CrFePd8Au2 in Fmmm, no. 69 | PET-OMat-S (machine-learned potential) (remark: not the ground state) | cell volume per atom: 15.3 Å3/atom
LiTa3O8 in C2/c, no. 15 | r²SCAN | cell volume per atom: 11.5 Å3/atom [experiment: volume 11.41 Å³/atom (diffraction)]
LaCo2Ga2B in P4/mmm, no. 123 | r²SCAN | cell volume per atom: 15.1 Å3/atom
MgCuZnCdSe4 in I-4 | MACE-MPA-0 (machine-learned potential) | cell volume per atom: 25.8 Å3/atom
PbSe2 in Pa-3, no. 205 | r²SCAN | cell volume per atom: 31.5 Å3/atom
SrCaPbSnO6 in Pc, no. 7 | r²SCANh | cell volume per atom: 13.4 Å3/atom
BeSnSb2 in I-42d | r²SCAN | cell volume per atom: 28.3 Å3/atom
In3B2AsSb4 in R3m, no. 160 | GGA-PBEsol | cell volume per atom: 26.2 Å3/atom
MgYIr4 in F-43m, no. 216 | r²SCAN+rVV10 | cell volume per atom: 17.0 Å3/atom
Cd2Zn2S3Te in R3m, no. 160, -2% biaxial strain in the (0001) plane | MACE-MPA-0 (machine-learned potential) | cell volume per atom: 24.6 Å3/atom
MoCu2Al in P4mm, no. 99 | GGA-PBEsol | cell volume per atom: 13.0 Å3/atom
Ba3SrTa2O9 in P-3m1, no. 164, +1% biaxial strain in the (0001) plane | r²SCAN | cell volume per atom: 15.7 Å3/atom [experiment: unstrained Ba3SrTa2O9 (P63/mmc): volume 16.34 Å³/atom (diffraction)]
AgCuHgGeSe4 in I-4, no. 82, -1% biaxial strain in the (100) plane | r²SCAN | cell volume per atom: 24.7 Å3/atom
Al2NP in R3m, no. 160 | rSCAN | cell volume per atom: 14.9 Å3/atom
RbNaAg2Se2 in P-3m1, no. 164 | HSE | cell volume per atom: 26.1 Å3/atom
TiRh2Sn in I4/mmm, no. 139 | PET-MAD-S 1.6 (machine-learned potential) | cell volume per atom: 15.6 Å3/atom
Ti2SbP in P63/mmc, no. 194 | PET-OMAD-S (machine-learned potential) | cell volume per atom: 17.5 Å3/atom
Sn2S3Se in C2/m, no. 12 | r²SCAN+D3(BJ)-ATM | cell volume per atom: 24.4 Å3/atom
Hf3TaN in Pm-3m, no. 221 | WC | cell volume per atom: 17.2 Å3/atom
MgZr2O5 in Cmcm, no. 63 | rigid-ion Morse (force field) | cell volume per atom: 13.8 Å3/atom
Mg2SeTe in R-3m, no. 166 | MACE-MPA-0+D3(BJ) (machine-learned potential) | cell volume per atom: 22.5 Å3/atom
Ir2In2B in Immm, no. 71 | PET-MAD-S 1.6 (machine-learned potential) | cell volume per atom: 15.8 Å3/atom
Au2In in Cmcm, no. 63 | MACE-MPA-0 (machine-learned potential) (remark: doubtful: it relaxed to a cell whose proportions differ from the given one's by over 8%) | cell volume per atom: 21.2 Å3/atom
Mo2CrS2Se4 in P3m1, no. 156 | rVV10 (remark: not the ground state; doubtful) | cell volume per atom: 20.3 Å3/atom